DFT results

Crystal	Symmetry	Case	Method	Result	measured
As₂Se₃	R-3m	+3.6% biaxial strain in the (0001) plane	HSE06+D3	lattice constant a 3.877 Å; lattice constant c 27.19 Å; density 5.444 g/cm³; mean distance to the nearest neighbour 2.671 Å; shortest distance from Se to its first shell of neighbours 2.636 Å; longest distance from Se to its first shell of neighbours 2.809 Å	unstrained As2Se3 (amorphous): density 4.62 g/cm³ (290 K)
TiS	P-6m2	-	r²SCAN	lattice constant a 3.266 Å; lattice constant c 3.211 Å; density 4.474 g/cm³; mean distance to the nearest neighbour 2.477 Å	a = 3.287, c = 3.21 Å (powder); TiS (P63/mmc): density 4.57 g/cm³ (x-ray)
HgP₂	Pna2₁	-	r²SCAN	lattice constant a 9.870 Å; lattice constant b 5.443 Å; lattice constant c 5.152 Å; density 6.300 g/cm³; mean distance to the nearest neighbour 2.287 Å; mean distance from P to its 2 nearest neighbours 2.193 Å	-
Ge₂SiC	P-4m2	-	r²SCAN	lattice constant a 3.570 Å; lattice constant c 5.146 Å; density 4.693 g/cm³; mean distance to the nearest neighbour 2.149 Å; shortest distance from C to its first shell of neighbours 2.092 Å; longest distance from C to its first shell of neighbours 2.092 Å	-
In₆AlP₇	I-4m2	-	r²SCAN	lattice constant a 4.131 Å; lattice constant c 40.90 Å; density 4.437 g/cm³; mean distance to the nearest neighbour 2.520 Å	-
NbRuIrCo	Pmmm	-1.6% biaxial strain in the (001) plane	r²SCAN	lattice constant a 3.703 Å; lattice constant b 3.732 Å; lattice constant c 3.912 Å; density 13.67 g/cm³; mean distance to the nearest neighbour 2.629 Å; shortest distance from Nb to its first shell of neighbours 2.629 Å	-
Ti₂AlC	R-3m	-	r²SCAN	lattice constant a 3.056 Å; lattice constant c 20.66 Å; density 4.016 g/cm³; mean distance to the nearest neighbour 2.302 Å	Ti2AlC (211 MAX phase, P63/mmc): density 4.1 g/cm³
ordered Al₂CS₀.₅Se₀.₅	I-4	-	r²SCAN	lattice constant a 5.094 Å; lattice constant c 9.738 Å; density 3.194 g/cm³; mean distance to the nearest neighbour 2.079 Å	-
Na₂CsNbO₄	I-42m	-3% biaxial strain in the (001) plane	r²SCAN	lattice constant a 5.827 Å; lattice constant c 8.226 Å; density 3.992 g/cm³; mean distance to the nearest neighbour 2.101 Å; shortest distance from O to its first shell of neighbours 1.853 Å; longest distance from O to its first shell of neighbours 1.853 Å	-
BaSrBiBr	R-3m	-	r²SCAN	lattice constant a 5.492 Å; lattice constant c 39.04 Å; density 5.022 g/cm³; mean distance to the nearest neighbour 3.326 Å	-
CuAl3As2Te2	P-4m2	-	r²SCAN	lattice constant a 4.120 Å; lattice constant c 11.80 Å; density 4.555 g/cm³; mean distance to the nearest neighbour 2.507 Å	-
InBiO₄	P2/c	+1.5% biaxial strain in the (001) plane	r²SCAN	lattice constant a 5.021 Å; lattice constant b 5.964 Å; lattice constant c 5.323 Å; density 8.083 g/cm³; mean distance to the nearest neighbour 2.094 Å; shortest distance from Bi to its first shell of neighbours 2.057 Å	-
Ca₂PF	Pmmn	+2% biaxial strain in the (001) plane	HSE06	lattice constant a 3.966 Å; lattice constant b 4.364 Å; lattice constant c 10.10 Å; density 2.472 g/cm³; mean distance to the nearest neighbour 2.619 Å; shortest distance from F to its first shell of neighbours 2.332 Å	-
ordered ZnSn₀.₅Si₀.₅N₂	I-4	-1% biaxial strain in the (001) plane	r²SCAN	lattice constant a 4.543 Å; lattice constant c 9.036 Å; density 5.941 g/cm³; mean distance to the nearest neighbour 1.862 Å; shortest distance from Si to its first shell of neighbours 1.753 Å; longest distance from Si to its first shell of neighbours 1.753 Å	-
stannite Cu2HgSnSe4	I-42m	-	r²SCAN	lattice constant a 5.864 Å; lattice constant c 11.48 Å; density 6.411 g/cm³; mean distance to the nearest neighbour 2.473 Å; shortest distance from Hg to its first shell of neighbours 2.685 Å; longest distance from Hg to its first shell of neighbours 2.685 Å	a = 5.829 Å (powder X-ray diffraction), density 6.531 g/cm³ (stannite, 300 K, X-ray)
ordered Mg₀.₂₅Zn₀.₇₅O	P-4m2	+1% biaxial strain in the (001) plane	r²SCAN	lattice constant a 3.264 Å; lattice constant c 8.931 Å; density 4.963 g/cm³; mean distance to the nearest neighbour 1.974 Å; shortest distance from O to its first shell of neighbours 1.965 Å; longest distance from O to its first shell of neighbours 1.985 Å	-
AgAl	Pm	-	r²SCAN	lattice constant a 6.786 Å; lattice constant b 2.889 Å; lattice constant c 7.090 Å; density 6.821 g/cm³; mean distance to the nearest neighbour 2.755 Å; β of the conventional cell 109.1 °	-
SrGa4O7	C2/c	+0.8% uniaxial strain along [001]	HSE06	lattice constant a 13.49 Å; lattice constant b 9.219 Å; lattice constant c 5.765 Å; density 4.612 g/cm³; mean distance to the nearest neighbour 1.881 Å; shortest distance from O to its first shell of neighbours 1.800 Å	SrGa4O7 (C2/c): a = 13.462, b = 9.22, c = 5.708 Å (powder XRD, on the paper's own axes)
ordered Mg₀.₅Zn₀.₅O	I4₁/amd	-1.6% uniaxial strain along [001]	r²SCAN	lattice constant a 4.250 Å; lattice constant c 8.380 Å; density 5.339 g/cm³; mean distance to the nearest neighbour 2.078 Å; shortest distance from Mg to its first shell of neighbours 2.062 Å; longest distance from Mg to its first shell of neighbours 2.125 Å	-
Ga3AlSbP3	Pm	-	r²SCAN	lattice constant a 6.539 Å; lattice constant b 3.963 Å; lattice constant c 6.874 Å; density 4.202 g/cm³; mean distance to the nearest neighbour 2.395 Å; β of the conventional cell 90.01 °	-
GeSi₂	Imma	-1% biaxial strain in the (001) plane	PBEsol	lattice constant a 3.857 Å; lattice constant b 11.56 Å; lattice constant c 5.541 Å; density 3.463 g/cm³; mean distance to the nearest neighbour 2.357 Å; shortest distance from Si to its first shell of neighbours 2.341 Å	-
AgPbSeF	P4/nmm	-1% biaxial strain in the (001) plane	r²SCAN	lattice constant a 4.086 Å; lattice constant c 9.652 Å; density 8.512 g/cm³; mean distance to the nearest neighbour 2.662 Å; shortest distance from F to its first shell of neighbours 2.540 Å; longest distance from F to its first shell of neighbours 2.540 Å	-
SrCuAsF	P4/nmm	-	r²SCAN	lattice constant a 4.101 Å; lattice constant c 8.625 Å; density 5.612 g/cm³; mean distance to the nearest neighbour 2.456 Å; shortest distance from As to its first shell of neighbours 2.429 Å; longest distance from As to its first shell of neighbours 2.429 Å	-
CuC₂N₃	Cmcm	-1% biaxial strain in the (010) plane	HSE06+D3	lattice constant a 3.541 Å; lattice constant b 6.356 Å; lattice constant c 15.47 Å; density 2.471 g/cm³; mean distance to the nearest neighbour 1.290 Å; shortest distance from Cu to its first shell of neighbours 1.808 Å	CuC2N3 (Cmcm): a = 3.563, b = 6.111, c = 15.259 Å (293 K, powder X-ray diffraction, on the paper's own axes)